First-principles data

α-Sn (Fd-3m); r2SCAN; volume 35.4 Å^3/atom [experiment: volume = 34.19 Å³/atom (diffraction)]
tetragonal BaMn2Bi2 (#139), (100)-plane biaxial strain: +2.4%; PBEsol; volume 28.1 Å^3/atom
L12 Fe3Pt (#221); PBE; lattice parameter along the a axis 3.737 Å; density 11.54 g/cm³; average distance from each atom to its closest neighbor 2.642 Å [experiment: a = 3.727 Å (Cu3Au type (L1_2))]
cubic CsSnBr3 (#221), +2.4% biaxial strain in (001), no Poisson relaxation; HSE06; theoretical E_g^dir 1.262 eV
hexagonal WSSe (#187), +2% biaxial strain in (0001), no Poisson relaxation; GFN1-xTB (tight binding); m_h* (harmonic average over directions) 0.691 m0; energy difference ΔE with respect to the unstrained lattice 9.974 meV atom⁻¹; mean in-plane stress (negative in compression) 4.222 GPa
cubic AuZn3 (#221); AM05 (remark: doubtful); D(E) averaged from about 0.2 eV below to about 0.2 eV above E_F 0.243 states/eV per atom
FeNiSi4 (R-3m); PBE; volume 13.1 Å^3/atom
Pb2AlBiO6 (P4/mmm); LDA (remark: doubtful); density 9.764 g/cm³
cubic Ta2MoZn (#225); PBEsol; volume 16.1 Å^3/atom
SiGe (R-3m), +2% uniaxial strain along [11-20]; Tersoff (force field); energy difference ΔE with respect to the unstrained lattice 3.765 meV atom⁻¹; uniaxial stress (tension positive) 2.848 GPa
hexagonal TiWGe (#189), external pressure of 3 GPa; PET-OMAD-S (machine-learned potential); volume 15.2 Å^3/atom
orthorhombic Fe2PdNi9 (#65); MACE-MPA-0 (machine-learned potential) (remark: without LO-TO splitting); highest optical phonon frequency at Γ 263 1/cm
tetragonal RbMn2AsSe (#119); LDA (remark: not the ground state); formation energy from the elements 0.17 eV atom⁻¹
orthorhombic Pb2SnSSe2 (#71), +0.75% uniaxial strain parallel to [100]; PBEsol; volume 26.9 Å^3/atom
ZrPtS4 (P2/m), +1% uniaxial strain along [001]; PBE+D3(BJ); energy difference ΔE with respect to the unstrained lattice 0.511 meV atom⁻¹; uniaxial stress (tension positive) 0.822 GPa
Sn2SSe3, freestanding sheet; BLYP; electron affinity χ 5.13 eV